First-principles data

MnFeNi$_{6}$ in #123 | LAK | mean density of states in a window of roughly ±0.2 eV centred on E$_{F}$: 0.340 states/eV per atom | spin polarization near E$_{F}$: -25.08 % | highest spin magnetic moment among all atomic sites: 3.626 Bohr magnetons
TiW in #65, -1% biaxial strain in the (001) plane | DFT-PBEsol | min. optical phonon freq. at Γ (imag. as negative): 153.3 cm⁻¹
Ge2Sb2Te5 in Cm, +1.5% uniaxial strain along [001] | PET-MAD-S 1.6 (machine-learned potential) | energy difference ΔE with respect to the unstrained lattice: 1.072 meV/atom | longitudinal stress in uniaxial tension (+) or compression (−): 0.729 GPa
Pb2SeTe in P3m1 | PET-MAD-S 1.6 (machine-learned potential) | average volume per atom: 40.5 A^3/atom
CsCl-type LaZn, -1% biaxial strain in the (111) plane | PET-OMAD-S (machine-learned potential) | min. optical phonon freq. at Γ (imag. as negative): 117.0 cm⁻¹
KNO3 phase IV in Pnma, +3% biaxial strain in the (001) plane | PET-OMAD-S (machine-learned potential) | average volume per atom: 16.3 A^3/atom; vs measured: unstrained KNO3 (Pnma): volume 15.96 Å³/atom (298 K, diffraction)
cubic BaFeO3 in Pm-3m, +1% biaxial strain in the (001) plane | DFT-PBE | mean density of states in a window of roughly ±0.2 eV centred on E$_{F}$: 0.229 states/eV per atom | spin polarization near E$_{F}$: -21.67 % | highest spin magnetic moment among all atomic sites: 2.861 Bohr magnetons | energy difference ΔE with respect to the unstrained lattice: 1.797 meV/atom | mean in-plane stress σ$_{∥}$ (positive = tensile): 2.255 GPa
As$_{2}$Te$_{3}$, 2D form | DFT-PBE | electron affinity: 4.22 eV
half-Heusler MgAgSb, +1.2% biaxial strain in the (001) plane | DFT-PBEsol | ρ$_{calc}$: 6.176 g/cm³ | nearest-neighbor distance averaged over all atoms: 2.810 Å | min. Sb–1NN distance: 2.810 Å | longest center-to-vertex distance in the Sb coordination polyhedron: 2.810 Å | out-of-plane strain ε$_{⊥}$ for the (001) orientation: -1.602 %
KTaS3 in R3m, at 8 GPa | TPSS | calculated electronic band gap: 0.15 eV
MgZn2O3 in Cmc21, Cmc21 order with 44% unlike pairs | SevenNet-l3i5+D3(BJ) (machine-learned potential) | energy per atom referenced to the Cmc21-ordered phase with 33% unlike pairs: -1.041 meV/atom
CdHgZnSe$_{3}$ in #44 | Stillinger-Weber (force field) | bulk modulus: 57 GPa
WSn$_{2}$S$_{3}$Se$_{3}$ in #156 | rev-vdW-DF2 | formation energy from the elements: -0.36 eV/atom
Ba4PbSn5O15 in P4/mmm | WC (remark: doubtful: it includes the strain energy of another functional's geometry) | formation energy from the elements: -2.21 eV/atom
Nb$_{2}$AgCu in #99 | DFT-PBEsol | ρ$_{calc}$: 9.186 g/cm³ | nearest-neighbor distance averaged over all atoms: 2.726 Å | unit-cell parameter a: 3.325 Å | unit-cell parameter c: 5.842 Å | average Nb-site bond length (14 nearest neighbors): 2.956 Å
InGaSe$_{2}$, 2D form, +3.2% uniaxial strain along a shortest lattice vector, other dimensions held | HSE06@PBE | calculated smallest direct gap: 2.288 eV